- InAg$_{2}$Sr [#216]: PET-OMAD-S (machine-learned potential) formation energy -0.11 eV per atom
- Sn$_{3}$HfSSe$_{7}$ [#156]: HSE06+D3(BJ) (remark: without LO-TO splitting) highest zone-center phonon frequency 333 cm⁻¹
- NbTaCS$_{2}$ [#12], at the lattice parameters of TaNbCSe$_{2}$: rVV10 (remark: without LO-TO splitting) highest zone-center phonon frequency 560 cm⁻¹
- CuNbTiHf [#99]: GGA-PBEsol computed band gap 0.00 eV
- Co$_{6}$Ti$_{4}$ScLu [#139], at 7.5 gigapascals: rVV10 density of states within about 0.4 eV of the Fermi level 0.884 states/eV per atom, spin polarisation near the Fermi level 12.85 %, largest spin moment on one atom 0.772 μB
- Zr2InMg [P4/mmm], on the lattice of Zr2InAl: GGA-PBEsol density of states within about 0.2 eV of the Fermi level 0.850 states/eV per atom, mean Fermi velocity 3.261 10⁵ m/s, Drude plasma energy (mean over directions) 4.264 eV, Drude plasma energy (in the basal plane) 4.851 eV, Drude plasma energy (along c) 2.735 eV, resistivity times mean free path, ρλ (mean over directions) 11.54 10⁻¹⁶ Ω m²
- Li$_{2}$RbCsSe$_{2}$ [#99], at the lattice parameters of CsRbLi$_{2}$S$_{2}$: HSE computed band gap 3.51 eV
- CrNb$_{6}$ [#12], uniaxially strained by -1% along [100]: r²SCAN longest distance from Nb to its first shell of neighbours 3.388 Å, mean transverse strain 0.437 %
- Ga$_{3}$CuIn$_{2}$O$_{6}$ [#12], (001) plane strained biaxially by -1.5%: MACE-MPA-0 (machine-learned potential) volume 12.4 Å³ per atom
- KRbAg2O4 [Amm2], at 7.5 GPa: HSE computed band gap 2.25 eV
- MnO [Cmc21]: optB88-vdW+U+SOC largest spin moment on one atom 4.451 μB, largest orbital moment on one atom, in size 0.001 μB [lab value: MnO (Fm-3m): ordered moment = 4.8 μB (for Mn)]
- WC-type NbN [P-6m2], -2% uniaxial strain along [11-20]: LDA volume 10.3 Å³ per atom [lab value: unstrained NbN (P-6m2): volume = 10.44 Å³/atom (diffraction)]